* Ag2TaNbO6 in R3, -2% biaxial strain in the (0001) plane: DFT-PBE atomic volume 12 Å3/atom
* monoclinic Tl2FeF5 in C2/c, No. 15: PBE+U atomic volume 19 Å3/atom
* tetragonal HgZnSnS4 in I-4, No. 82, ε_[110] = -3%, uniaxial: PET-OMat-S (machine-learned potential) atomic volume 25 Å3/atom
* monoclinic AgGaB4C4 in P2/m, No. 10: DFT-PBE atomic volume 11 Å3/atom
* cubic HgZn2Sn in F-43m, No. 216, 2 GPa: DFT-PBEsol atomic volume 20 Å3/atom
* CaIn2 in P63/mmc: DFT-r2SCAN atomic volume 27 Å3/atom
* hexagonal Lu3CuS3Te2 in P-62m, No. 189, under biaxial strain of -3% in the (10-10) plane: MACE-MPA-0 (machine-learned potential) atomic volume 35 Å3/atom
* NaLiNb2O6 in R3, at 6 GPa: DFT-PBE atomic volume 11 Å3/atom
* Y4Sb2Te3 in P-43m: DFT-r2SCAN atomic volume 41 Å3/atom
* HfTiO4 in Pmmm, -1% biaxial strain in the (001) plane: PET-MAD-S 1.6 (machine-learned potential) atomic volume 11 Å3/atom
* D019 Ti3In in P63/mmc: DFT-r2SCAN atomic volume 18 Å3/atom
* rhombohedral Li2AgGe in R-3m, No. 166: DFT-PBE atomic volume 16 Å3/atom [experimental value: volume = 15.20 Å³/atom (150 K, diffraction)]
* rhombohedral Bi2SSeTe in R3m, No. 160, under biaxial strain of -0.5% in the (0001) plane: PBE+D3(BJ) atomic volume 29 Å3/atom
* tetragonal Ba2InNbO6 (barium indium niobate) in P4/mmm, No. 123, under biaxial strain of +1% in the (001) plane: DFT-PBE atomic volume 15 Å3/atom
* cubic FePt (iron platinum) in Pm-3m, No. 221: DFT-PBE (remark: not the ground state) atomic volume 14 Å3/atom [experimental value: FePt (P4/mmm): volume = 13.70 Å³/atom (diffraction)]
* rhombohedral Mg2AsCl in R3m, No. 160: PBE+D3(BJ) atomic volume 26 Å3/atom
* orthorhombic ZrTi3O8 in Pmmm, No. 47: DFT-PBEsol atomic volume 11 Å3/atom
* Ga3Al2InN3P3 in P31m, -1.5% biaxial strain in the (11-20) plane: DFT-PBEsol atomic volume 16 Å3/atom
* 19H-SiC in P3m1, +4.5% uniaxial strain along [0001]: DFT-PBEsol atomic volume 11 Å3/atom [experimental value: unstrained SiC (P3m1): volume = 10.34 Å³/atom (diffraction)]
* monoclinic Mg4CdZnAs4 in Pm, No. 6, under biaxial strain of -1.5% in the (100) plane: DFT-PBEsol atomic volume 20 Å3/atom
* Rh5B4 in P63/mmc, at 4 GPa: DFT-PBEsol atomic volume 11 Å3/atom [experimental value: Rh5B4 (P63/mmc) at ambient pressure: volume = 10.72 Å³/atom (diffraction)]
* skutterudite rhodium triantimonide: DFT-PBE atomic volume 26 Å3/atom [experimental value: volume = 24.59 Å³/atom (diffraction)]
* B2 LiHg, ε_[110] = +1.5%, uniaxial: DFT-PBEsol atomic volume 18 Å3/atom [experimental value: unstrained LiHg (Pm-3m): volume = 17.76 Å³/atom (diffraction)]
* tetragonal BaSrMo2O6 in P4/mmm, No. 123, under biaxial strain of -1% in the (110) plane: PET-OMat-S (machine-learned potential) atomic volume 14 Å3/atom
* trigonal Hf3TiS5Se3 in P3m1, No. 156: rVV10 atomic volume 23 Å3/atom
* trigonal ScCu2InO4 in P-3m1, No. 164: DFT-PBE atomic volume 14 Å3/atom
* alpha-elemental iron: PW91 atomic volume 11 Å3/atom [experimental value: volume = 11.64 Å³/atom (10 K, diffraction)]
* orthorhombic TiTaAl2 in Pmmm, No. 47, 1.5 GPa: DFT-PBE atomic volume 16 Å3/atom
* zinc-blende GaAs in F-43m: DFT-r2SCAN atomic volume 23 Å3/atom [experimental value: volume = 22.59 Å³/atom (diffraction)]
* tetragonal Na4SSe in P4/mmm, No. 123, under biaxial strain of +1% in the (001) plane: DFT-PBEsol atomic volume 25 Å3/atom
* SiIn in P63mc: DFT-PBEsol atomic volume 26 Å3/atom
* Cr2OSCl2 in Pmm2: rev-vdW-DF2 atomic volume 18 Å3/atom